DFT results

We ran PET-OMat-S (machine-learned potential) on Ir2PtNiGe4 [Pm] and found that its bulk modulus is 153 GPa. We ran GFN1-xTB (tight binding) on NbW3S7Se [Pm] and found that its bulk modulus is 58 GPa. When Zr2Co2PSb [R3m] is calculated with DFT-PBE, the bulk modulus is 148 GPa. When Fe6CoNi [Amm2] is calculated with EAM (force field), the bulk modulus is 168 GPa. When Ga3InSb4 [R3m] is calculated with PET-OMat-S (machine-learned potential), the bulk modulus is 40 GPa. When LiAgIn2S4 [I-4] is calculated with PET-OMAD-S (machine-learned potential), the bulk modulus is 46 GPa. We ran PET-OMAD-S (machine-learned potential) on ZrTi2N3 [P2/m] and found that its bulk modulus is 260 GPa. When PtPdNi2 [C2/m] is calculated with SevenNet-0 (machine-learned potential), the bulk modulus is 207 GPa. When TaNb5P6 [Cm] is calculated with PET-MAD-S 1.6 (machine-learned potential), the bulk modulus is 169 GPa. When Ta6AuAg [Pm-3] is calculated with SevenNet-l3i5 (machine-learned potential), the bulk modulus is 191 GPa. When Pd4GeSi [C2/m] is calculated with MACE-MPA-0 (machine-learned potential) (remark: doubtful), the bulk modulus is 129 GPa. We ran DFT (LDA) on ScNiP [F-43m] and found that its bulk modulus is 159 GPa. We ran DFT-PBE on BaSe [Fm-3m] (on the lattice of BaTe) and found that its bulk modulus is 15 GPa. Experiment gives unstrained BaSe (NaCl type, Fm-3m) a bulk modulus of 36 GPa (mean cation polyhedral modulus, equals crystal's by symmetry). When Ga5AlAs5P [P3m1] is calculated with DFT-PBEsol, the bulk modulus is 72 GPa. When AgS [F-43m] is calculated with DFT-PBEsol, the bulk modulus is 73 GPa. We ran PET-OMAD-S+D3(BJ) (machine-learned potential) on KTaO3 [Pm-3m] and found that its bulk modulus is 200 GPa. In experiments on it, the bulk modulus is 230 GPa. When PbSnHf2O6 [P4/mmm] is calculated with MACE-MPA-0 (machine-learned potential), the bulk modulus is 171 GPa. We ran SevenNet-0 (machine-learned potential) on Cr2SO9 [Cmmm] and found that its bulk modulus is 117 GPa. We ran rigid-ion Morse (force field) on ScAlO3 [R32] (R32 order with 88% unlike pairs) and found that its bulk modulus is 237 GPa. Experiment gives ScAlO3 (Pnma) a bulk modulus of 218 GPa (isothermal equation of state from diffraction to 5.2 GPa). When cubic perovskite BaTiO3 is calculated with DFT-PBE, the bulk modulus is 163 GPa. In experiments on it, the bulk modulus is 200 GPa (cubic perovskite). We ran CHGNet 0.3.0 (machine-learned potential) on Ba2PbO4 [I4/mmm] (on the lattice of Ba2SnO4) and found that its bulk modulus is 130 GPa. When PtCo3GeSi3 [R3] is calculated with PET-OMat-S (machine-learned potential), the bulk modulus is 191 GPa. We ran PET-OMat-S (machine-learned potential) on WRu2 [P-3m1] and found that its bulk modulus is 275 GPa. We ran MACE-MPA-0 (machine-learned potential) on In2AlGaSb2As2 [Fmm2] and found that its bulk modulus is 50 GPa. We ran DFT-PBEsol on In4NSb3 [P-4m2] and found that its bulk modulus is 54 GPa. When Sc2ZnPb [P4/mmm] is calculated with DFT-PBEsol, the bulk modulus is 73 GPa. When InAl2N3 [P3m1] is calculated with DFT-PBE, the bulk modulus is 163 GPa. We ran DFT-PBE on Cs2RbBr3 [I4/mmm] and found that its bulk modulus is 11 GPa. We ran PET-OMat-S (machine-learned potential) on CdTiN2 [R-3m] and found that its bulk modulus is 184 GPa. We ran PET-MAD-S 1.6 (machine-learned potential) on Cu6SnMoS8 [Pm] and found that its bulk modulus is 77 GPa. We ran DFT (LDA) on Mg2SSe [R3m] and found that its bulk modulus is 56 GPa. When In2GaP3 [I-4m2] is calculated with DFT-PBE, the bulk modulus is 64 GPa.